{"formula": "VGe2As", "case": "sheet, +0.5% biaxial strain in its plane", "xc": "GGA-PBE", "N(E) within ~0.2 eV of EF [states/eV per atom]": 0.451, "strain energy per atom [meV atom⁻¹]": 0.207, "average in-plane stress (tensile positive) [N/m]": 0.259}
{"formula": "orthorhombic CdSnSbBi", "sg": "Pmm2", "case": "-3% biaxial strain in the (100) plane, other dimensions held", "xc": "LDA", "remark": "doubtful: it relaxed to a cell whose proportions differ from the given one's by over 8%", "strain energy per atom [meV atom⁻¹]": 18.69, "half-trace of the in-plane stress tensor (compression negative) [GPa]": -3.968}
{"formula": "spherocobaltite (CoCO3)", "case": "on the lattice of MnCO3", "xc": "GGA-PBE", "total magnetic moment per atom [μB/atom]": 0.0}
{"formula": "VZrTiN3", "sg": "P3m1", "case": "+1.5% shear strain between [11-20] and [0001]", "xc": "GGA-PBEsol", "N(E) within ~0.2 eV of EF [states/eV per atom]": 0.503, "strain energy per atom [meV atom⁻¹]": 1.448, "shear stress τ [GPa]": 3.157}
{"formula": "Sc3AlN4", "sg": "C2/m", "xc": "r²SCAN", "average volume per atom [Å³/atom]": 11}
{"formula": "tetragonal Ba2ZrTiO6", "sg": "P4/mmm", "case": "started as Pmm2", "xc": "SevenNet-l3i5+D3(BJ) (machine-learned potential)", "average volume per atom [Å³/atom]": 14}
{"formula": "orthorhombic HfZrTi2O8", "sg": "C222", "case": "-1% uniaxial strain along [010]", "xc": "GGA-PBEsol", "longest O bond length in the first coordination shell [Å]": 2.151, "average transverse strain [%]": 0.309}
{"formula": "Y2CdS4 thiospinel", "xc": "r²SCAN", "static dielectric constant κ": 13}
{"formula": "hexagonal Ti4InAlC2", "sg": "P-6m2", "xc": "r²SCAN", "N(E) within ~0.2 eV of EF [states/eV per atom]": 0.306}
{"formula": "Nb2AsP", "sg": "Cc", "xc": "GGA-PBEsol", "E_f [eV per atom]": -0.9}
{"formula": "orthorhombic Ni3Sb2O7", "sg": "Cmc2_1", "xc": "PBE+U", "average volume per atom [Å³/atom]": 12}
{"formula": "orthorhombic CoPtNi", "sg": "Imm2", "case": "+0.75% uniaxial strain along [100]", "xc": "EAM (force field)", "strain energy per atom [meV atom⁻¹]": 0.329, "axial stress under uniaxial loading (tensile positive) [GPa]": 1.140}
{"formula": "monoclinic In2YAl3N6", "sg": "Cm", "case": "-1% biaxial strain in the (001) plane", "xc": "GGA-PBEsol", "harmonic mean of the directional hole effective masses [mₑ]": 1.317, "strain energy per atom [meV atom⁻¹]": 2.181, "half-trace of the in-plane stress tensor (compression negative) [GPa]": -2.654}
{"formula": "trigonal LaYO3", "sg": "P3m1", "case": "-3.6% biaxial strain in the (11-20) plane", "xc": "GGA-PBE", "remark": "without LO-TO splitting", "maximum zone-center phonon frequency (no LO-TO splitting) [1/cm]": 499}
{"formula": "hexagonal InN", "sg": "P6_3/mmc", "measured": "InN (P63mc): volume = 15.39 Å³/atom (diffraction)", "xc": "rev-vdW-DF2", "average volume per atom [Å³/atom]": 13}
{"formula": "CsBiF4", "sg": "R-3m", "case": "at 1.5 GPa", "xc": "LDA", "calculated E_gap [eV]": 4.5}